DFT results

When NiIrGe2 (space group P21/m) is calculated with hybrid DFT (HSE06), the average DOS within approximately ±0.2 eV of the Fermi level is 0.219 states/eV per atom.

We ran DFT (PBEsol) on CuPd4Mn (space group P-1) and found that its net magnetization is 0.00 μ_B/atom.

When C4H2N2S4 (space group P21/c) (at 4.5 GPa) is calculated with r2SCAN+rVV10, the volume per atom is 12.2 Å³ per atom.

In the lab, CdCN2 (R-3m) shows a volume of 13.10 Å³/atom (diffraction). We ran revTPSS on CdCN2 (space group R-3m) and found that its volume per atom is 13.5 Å³ per atom.

We ran PET-OMat-S (machine-learned potential) on Nb2V2Si4As3P (space group I4mm) and found that its bulk modulus B0 is 155 GPa.

When Sn3Ag2Ni2 (space group Amm2) is calculated with DFT (r2SCAN), the bulk modulus B0 is 80 GPa.

When In4Au4PdNi3Pt4 (space group I4mm) is calculated with TM (remark: doubtful: it includes the strain energy of another functional's geometry), the formation energy per atom is -0.19 eV per atom.

When Al8Pt4IrAg (space group P2/m) is calculated with optPBE-vdW, the formation energy per atom is -0.83 eV per atom.